Computed values

When TaV₅ in P3̄m1 is calculated with GGA-PBEsol, the volume per atom is 13.9 Å³ per atom.

When Cu2C2N2SeS in Pm (3 + 3 superlattice) is calculated with PET-OMAD-S (machine-learned potential), the enthalpy of formation is 0.22 eV per atom.

When T-YTaO4 in I41/a is calculated with GGA-PBEsol (remark: doubtful), the hole effective mass (harmonic mean over directions) is 1.922 m_0.

We ran r2SCAN+SOC on Ta₃Rh in Pm3̄n (remark: doubtful: it includes the strain energy of another functional's geometry) and found that its enthalpy of formation is -0.36 eV per atom.

When ordered Sn₀.₅Ge₀.₅S₂ in I4̄ (1 + 1 superlattice) is calculated with WC, the enthalpy of formation is -0.32 eV per atom.

We ran LAK on IrGa in Pnma (remark: doubtful: it includes the strain energy of another functional's geometry) and found that its enthalpy of formation is -0.36 eV per atom. Experimentally, IrGa (Pm-3m) has a formation enthalpy of -0.4488 eV/atom (298 K, direct synthesis calorimetry).

When Hf2Sn2S2Se5Te in P3m1 (2 + 2 superlattice) is calculated with r2SCAN+D3(BJ), the mass density is 6.394 g/cc, the average nearest-neighbor distance is 2.662 Å, the unit-cell edge length a is 3.772 Å, the lattice constant c is 24.89 Å, the mean nearest-neighbour (NN) distance of tin for a coordination number of 6 is 2.674 Å and the mean nearest-neighbour (NN) distance of hafnium for a coordination number of 6 is 2.687 Å.

When Ag₂InGaO₄ in P2/m (1 + 1 superlattice) is calculated with mBEEF, the computed bandgap is 0.73 eV.

We ran r²SCAN on Ta₄VW in Pmmm (1 + 1 superlattice) and found that its enthalpy of formation is -0.01 eV per atom.

We ran HSE on BaPtGaGe₂ in I4mm and found that its DOS near E_F (about ±0.4 eV) is 0.271 states/eV per atom.

We ran r2SCAN+D3(BJ)-ATM on Pd₄Ag₂AlGa in Pmmm (1 + 1 superlattice) and found that its computed bandgap is 0.00 eV.

We ran PET-OMat-S (machine-learned potential) on ordered Ba₀.₅Sr₀.₅Ni₃ in R3̄m (1 + 1 superlattice) and found that its volume per atom is 18.9 Å³ per atom.

When TaVNi6 in P21/m (2 + 2 superlattice) is calculated with r²SCAN, the mass density is 10.56 g/cc, the average nearest-neighbor distance is 2.472 Å, the unit-cell edge length a is 4.427 Å, the b-axis length is 5.003 Å, the lattice constant c is 8.296 Å and the lattice angle β of the conventional cell is 90.02 degrees.

We ran GGA-PBEsol on NaLiCa₂Cl₆ in R3 (2 + 2 superlattice) and found that its volume per atom is 24.3 Å³ per atom.

When FePtAuCu in I4̄m2 is calculated with r2SCAN+rVV10, the magnetization M is 0.95 Bohr magnetons per atom.

We ran HSE on VNiSi in P63/mmc and found that its DOS near E_F (about ±0.4 eV) is 0.547 states/eV per atom.

When barium silicide in P6/mmm is calculated with vdW-DF, the volume per atom is 27.1 Å³ per atom. Experiment gives it a volume of 26.87 Å³/atom (diffraction).

We ran GGA-PBEsol on LaScW₂Fe₂ in Pmna (2 + 2 superlattice) and found that its magnetization M is 0.05 Bohr magnetons per atom.

We ran HSE on Sc4Au2ZnAl in R-3m and found that its DOS near E_F (about ±0.4 eV) is 0.493 states/eV per atom.

We ran PBEsol+D3(BJ) on a two-dimensional crystal of gallium monoselenide (two layers, turned 180°, Se over a deeper Se) and found that its IP is 5.25 eV.

When AgAuIn₄ in P6̄m2 (1 + 1 superlattice) is calculated with PET-OMAD-S (machine-learned potential), the K_0 is 57 GPa.

We ran r²SCAN on TiVN₂ in R3̄m (4 + 4 superlattice) and found that its DOS near E_F (about ±0.4 eV) is 0.637 states/eV per atom.

We ran MACE-MPA-0 (machine-learned potential) on AgCuIn₂ in P6̄m2 and found that its enthalpy of formation is 0.09 eV per atom.

When MgAu2Ga in P63/mmc is calculated with r²SCAN, the DOS near E_F (about ±0.4 eV) is 0.212 states/eV per atom.